DFT results

Formula	Symmetry	System	Theory	Volume [Å³/atom]	measured
VTa2C3	P-3m1	-	LAK	11	-
NbAl	I41/amd	-	rev-vdW-DF2	17	-
hexagonal diamond Si	P63/mmc	-	GGA-PBEsol	20	Si (Fd-3m): volume = 20.02 Å³/atom (diffraction)
rock-salt NbC	Fm-3m	at 5 GPa	GGA-PBE	11	NbC (Fm-3m) at ambient pressure: volume = 11.16 Å³/atom (diffraction)
stishovite (SiO2)	P42/mnm	-2% uniaxial strain along [110]	PBEsol+D3(BJ)	8	unstrained SiO2 (P42/mnm): volume = 7.79 Å³/atom (diffraction)
zinc-blende GaAs	F-43m	-	PBE+D4	23	volume = 22.59 Å³/atom (diffraction)
rock-salt PbSe	-	(111) plane strained biaxially by -1.5%	GGA-PBE	30	unstrained PbSe (Fm-3m): volume = 28.71 Å³/atom (diffraction)
TaAs	I41md	-	GGA-PBEsol	17	-
AlBAs2	P-4m2	-	GGA-PBE	19	-
TaMoN2	P-6m2	-	r2SCAN meta-GGA	10	-
rock-salt ZnO	Fm-3m	at 12 GPa	PET-OMAD-S (machine-learned potential)	9	ZnO (P63mc) at ambient pressure: volume = 11.90 Å³/atom (293 K, diffraction)
WMoN2	P-6m2	-	RPBE	10	-
rutile MgF2	-	uniaxial strain ε = -2% along [001]	PET-MAD-S 1.6 (machine-learned potential)	11	unstrained MgF2 (P42/mnm): volume = 10.87 Å³/atom (diffraction)
GaAlP2	P-4m2	(001) plane strained biaxially by +2%	r2SCAN meta-GGA	21	-
MoP	P-6m2	(10-10) plane strained biaxially by +1.5%	r2SCAN meta-GGA	15	unstrained MoP (P-6m2): volume = 14.35 Å³/atom (diffraction)
Rb2PbCl6	Fm-3m	-	r2SCAN meta-GGA	30	volume = 29.43 Å³/atom (diffraction)
WC-type MoN	P-6m2	-	r2SCAN meta-GGA	10	MoN (P63mc): volume = 10.01 Å³/atom (diffraction)
purple gold (AuAl2)	-	at 2.5 gigapascals	r2SCAN meta-GGA	18	AuAl2 (Fm-3m) at ambient pressure: volume = 18.00 Å³/atom (diffraction)
wurtzite InP	-	-	DFT-LDA	25	InP (F-43m): volume = 25.27 Å³/atom (diffraction)
Na3As-type Li3P	-	-	r2SCAN meta-GGA	15	volume = 14.63 Å³/atom (167 K, diffraction)
HgGa2	Fm-3m	-	r2SCAN meta-GGA	22	-
YLuCo6B4	P6/mmm	-	PET-OMAD-S (machine-learned potential)	10	-
zinc-blende BeS	F-43m	at 9 gigapascals	r2SCAN+D3(BJ)	13	-
In3AlP4	P-4m2	-	GFN1-xTB (tight binding)	25	-